Computed values

PET-OMat-S (machine-learned potential) predicts that FeGeSi (space group No. 65) ((001) biaxial strain, ε = -3%) has a volume per atom of 12.9 Å^3/atom. GGA-PBE gives DyCr$_{6}$In$_{2}$Sn$_{4}$ (space group No. 65) a volume per atom of 19.2 Å^3/atom. Measurements on Cu3Sn (Cmcm) find a volume of 14.29 Å³/atom (293 K, diffraction). PW91 gives gamma-Cu$_{3}$Sn a volume per atom of 14.7 Å^3/atom. GGA-PBE gives AgCuIn$_{2}$Se$_{2}$S$_{2}$ (space group No. 81) ((100) biaxial strain, ε = +0.8%) a volume per atom of 25.3 Å^3/atom. GFN1-xTB (tight binding) gives WSi3C4 (space group P3m1) a volume per atom of 11.9 Å^3/atom. SevenNet-l3i5 (machine-learned potential) predicts that ordered AlP$_{0.5}$As$_{0.5}$ (space group No. 160) ((0001) biaxial strain, ε = -2%) has a volume per atom of 21.4 Å^3/atom. GGA-PBEsol gives TlCuO (space group No. 67) a volume per atom of 18.9 Å^3/atom. GGA-PBEsol predicts that Hf2TaNbC4 (space group C2/m) has a volume per atom of 11.5 Å^3/atom. PET-OMat-S (machine-learned potential) predicts that L12 TiAl$_{3}$ has a volume per atom of 15.8 Å^3/atom. r2SCAN+rVV10 gives CdSnO$_{2}$ (space group No. 99) (at 3 gigapascals) a volume per atom of 15.5 Å^3/atom. rVV10 gives ordered WSe$_{0.5}$Te$_{1.5}$ (space group No. 164) a volume per atom of 25.2 Å^3/atom. DFT-LDA gives ZrHfO4 (space group P21) a volume per atom of 11.2 Å^3/atom. MACE-MPA-0 (machine-learned potential) predicts that BeZn$_{2}$ (space group No. 38) has a volume per atom of 12.4 Å^3/atom. PET-OMat-S (machine-learned potential) predicts that HfTi$_{4}$V$_{2}$N$_{7}$ (space group No. 160) has a volume per atom of 9.7 Å^3/atom. GGA-PBE gives Fe$_{2}$GaN$_{3}$ (space group No. 44) ((100) biaxial strain, ε = -1.2%) a volume per atom of 10.2 Å^3/atom. DFT-LDA predicts that TaSiC$_{2}$ (space group No. 6) has a volume per atom of 11.8 Å^3/atom. When NiTe2 (P-3m1) is measured, the volume is 22.94 Å³/atom (diffraction). DFT-LDA gives CdI2-type NiTe$_{2}$ a volume per atom of 21.4 Å^3/atom. PET-OMAD-S (machine-learned potential) gives AgCuAl (space group No. 156) a volume per atom of 14.6 Å^3/atom. In experiments on PtS2 (P-3m1), the volume is 18.26 Å³/atom (diffraction). DFT-LDA gives PtS2 (space group P-3m1) a volume per atom of 16.4 Å^3/atom. PBE+D3(BJ) predicts that TaNbO$_{2}$S$_{2}$ (space group No. 8) has a volume per atom of 15.9 Å^3/atom. GGA-PBEsol predicts that ordered InTe$_{0.5}$S$_{0.5}$ (space group No. 69) ((010) biaxial strain, ε = +3%) has a volume per atom of 29.2 Å^3/atom. GFN1-xTB (tight binding) gives ordered Ge$_{0.25}$Si$_{0.75}$ (space group No. 115) ((100) biaxial strain, ε = +3.6%) a volume per atom of 23.8 Å^3/atom. GGA-PBEsol predicts that Sr$_{2}$TiCrTe$_{6}$ (space group No. 164) has a volume per atom of 28.9 Å^3/atom. r²SCAN predicts that TiSi$_{3}$O$_{8}$ (space group No. 10) has a volume per atom of 8.4 Å^3/atom.